Computed values

Q: What does PBEsol give for IrTiCu6 (P4/mmm)?
A: The enthalpy of formation is 0.09 eV/atom.

Q: What does PBEsol give for TaIr2Ni (P4/mmm)?
A: The enthalpy of formation is -0.54 eV/atom.

Task: estimate the r2SCAN+D3(BJ) result for Zr2Cu2GeSiSb2 (P-4m2).
Answer: enthalpy of formation -0.47 eV/atom

Task: estimate the LDA result for Zn5SSe4 (R3m).
Answer: enthalpy of formation -0.73 eV/atom

Task: estimate the mBEEF result for Ca2Zn3 (Immm) (remark: doubtful: it includes the strain energy of another functional's geometry).
Answer: enthalpy of formation -0.28 eV/atom

Q: What does LDA give for Al3BN2P2 (P-4m2) (remark: doubtful: it includes the strain energy of another functional's geometry)?
A: The enthalpy of formation is -0.88 eV/atom.

Q: What does LDA give for Pt2Si (P-62m) (remark: doubtful: it includes the strain energy of another functional's geometry)?
A: The enthalpy of formation is -0.65 eV/atom.
In experiments on Pt2Si (I4/mmm), the formation enthalpy is -190 kJ/mol (298.15 K, calorimetry).

Q: What does AM05 give for NbMo (Pm-3m)?
A: The enthalpy of formation is -0.12 eV/atom.

Task: estimate the r2SCAN result for Ta6PtSn (Pm-3).
Answer: enthalpy of formation -0.21 eV/atom

Q: What does PET-OMat-S (machine-learned potential) give for LaAg4Zn2 (I4/mmm)?
A: The enthalpy of formation is -0.23 eV/atom.

Task: estimate the r2SCAN result for MoWN2 (P-6m2).
Answer: enthalpy of formation 0.00 eV/atom

Task: estimate the HSE06 result for V6TaMo (P4/mmm) (remark: doubtful: it includes the strain energy of another functional's geometry).
Answer: enthalpy of formation -0.01 eV/atom

Q: What does PBEsol give for InB4NP4 (R3m)?
A: The enthalpy of formation is -0.33 eV/atom.

Task: estimate the rVV10 result for Hf4ZnGaN2 (P-6m2).
Answer: enthalpy of formation -1.05 eV/atom

Task: estimate the optB86b-vdW result for La2InFeO6 (R-3) (remark: not the ground state; doubtful: it includes the strain energy of another functional's geometry).
Answer: enthalpy of formation -2.63 eV/atom

Task: estimate the PBEsol result for Nb3VCN2 (Immm).
Answer: enthalpy of formation -0.96 eV/atom

Q: What does HSE06 give for Na3TaSe3S (Cm)?
A: The enthalpy of formation is -1.12 eV/atom.

Task: estimate the vdW-DF3-opt2 result for K2CaCl4 (C2/m).
Answer: enthalpy of formation -2.36 eV/atom

Task: estimate the PBEsol result for Ba3MgO4 (Cmmm).
Answer: enthalpy of formation -2.39 eV/atom

Task: estimate the r2SCAN+SOC result for Rb2BaSn2Te4 (C2/m).
Answer: enthalpy of formation -1.04 eV/atom

Task: estimate the r2SCAN+SOC result for ScHfB4 (Immm).
Answer: enthalpy of formation -1.01 eV/atom

Q: What does r2SCAN+D3(BJ)+SOC give for Ca3AsIBr2 (P4/mmm)?
A: The enthalpy of formation is -2.06 eV/atom.

Q: What does PBEsol give for SrCa3S4 (P4/mmm)?
A: The enthalpy of formation is -2.18 eV/atom.

Q: What does MACE-MPA-0 (machine-learned potential) give for Ti4IrAu (P4/mmm)?
A: The enthalpy of formation is -0.54 eV/atom.

Task: estimate the r2SCAN+D3(BJ) result for RbAlSbH (R3m) (remark: doubtful: it includes the strain energy of another functional's geometry).
Answer: enthalpy of formation -0.45 eV/atom

Q: What does LDA give for Sc3Rh3Ge2Si (P-62m) (remark: doubtful: it includes the strain energy of another functional's geometry)?
A: The enthalpy of formation is -1.11 eV/atom.

Q: What does PET-OMat-S (machine-learned potential) give for RuRhGa2 (P4/mmm)?
A: The enthalpy of formation is -0.50 eV/atom.

Q: What does TM give for Ga3P2As (P6_3mc) (remark: doubtful: it includes the strain energy of another functional's geometry)?
A: The enthalpy of formation is -0.33 eV/atom.

Task: estimate the SCAN+rVV10 result for HgSc4As4Se (R3m).
Answer: enthalpy of formation -0.88 eV/atom

Task: estimate the RPA@r2SCAN result for Mn3Rh (Pm-3m) (remark: doubtful: a missing or small moment may come from starting with too little spin, or none).
Answer: enthalpy of formation -0.01 eV/atom

Q: What does HSE06 give for In2Ga4AsN3Sb2 (P1) (remark: doubtful: it includes the strain energy of another functional's geometry)?
A: The enthalpy of formation is -0.03 eV/atom.

Task: estimate the PET-OMat-S+D3(BJ) (machine-learned potential) result for PbBe7S5Se3 (P3m1).
Answer: enthalpy of formation -0.86 eV/atom